Computed values

At the DFT (r2SCAN) level, Al2 In1 Na1 Se4 (space group I422) shows a density of 4.26 g/cm³, an energy above competing phases of 51 meV/atom and a cohesive energy of 3.58 eV/atom.
At the DFT (r2SCAN) level, Ag4 Sb2 Sr1 (space group R-3m) shows a formation energy of -0.36 eV per atom.
According to DFT (r2SCAN), Ag1 Ba1 F4 (space group I4/mcm) has a net magnetic moment of 0.00 μB per atom.
At the DFT (r2SCAN) level, Np2 Si4 Tc3 (space group P2_1/c) shows a density of 9.65 g/cm³, a cohesive energy of 5.78 eV/atom and a states at Fermi level of 0.55 per eV per atom.
According to r²SCAN+U, LiMnCl4 (space group P21212) has a largest atomic moment of 3.78 μB, a magnetisation of 0.36 T and a lead of parallel spins over the best other order of 2.1 meV per magnetic atom.
According to DFT (r2SCAN), Nb1 O3 Rb1 (space group P-1) has a volume of 17.5 Å³ per atom. When it is measured, the volume is 17.24 Å³/atom (diffraction).
At the DFT (r2SCAN) level, Co3 Fe1 P2 (space group P4mm) shows a volume of 11.0 Å³ per atom.
At the r²SCAN+U level, Mn1 O4 Tc1 (space group I4_1md) shows a density of 5.68 g/cm³, an energy above competing phases of 22 meV/atom and a states at Fermi level of 0.19 per eV per atom.
According to DFT (r2SCAN), VFe2P (space group I4/mmm) has a net magnetic moment of 0.00 μB per atom.
According to DFT (PBE), B4 Fe1 Os1 Zr4 (space group Pmm2) has a largest atomic moment of 0.80 μB, a magnetisation of 0.03 T, a size of the spin polarisation at Fermi level of 17 % and a lead of parallel spins over the best other order of 0.0 meV per magnetic atom.
At the DFT (r2SCAN) level, Fe2 S4 Sn1 (space group I4) shows a formation energy of -0.47 eV per atom.
At the DFT (r2SCAN) level, Ca3 Mg1 O8 Si2 (space group P2_1/c) shows a volume of 11.7 Å³ per atom. In experiments on Ca3 Mg1 O8 Si2 (P21/c), the volume is 11.68 Å³/atom (diffraction).
At the DFT (r2SCAN) level, As2 Ca1 K4 (space group P-4m2) shows a formation energy of -0.49 eV per atom.
At the DFT (r2SCAN) level, Li1 Se2 Tl1 (space group P-4m2) shows a density of 5.64 g/cm³, an energy above competing phases of -14 meV/atom and a cohesive energy of 2.92 eV/atom.
According to r²SCANh, Li2 O6 Te1 Ti1 (space group R3) has a volume of 9.7 Å³ per atom.
According to DD-r²SCANH, C1 Ca2 (space group Fm-3m) has an excess of the least direct gap over the band gap by DD-r2SCANH of 0.00 eV.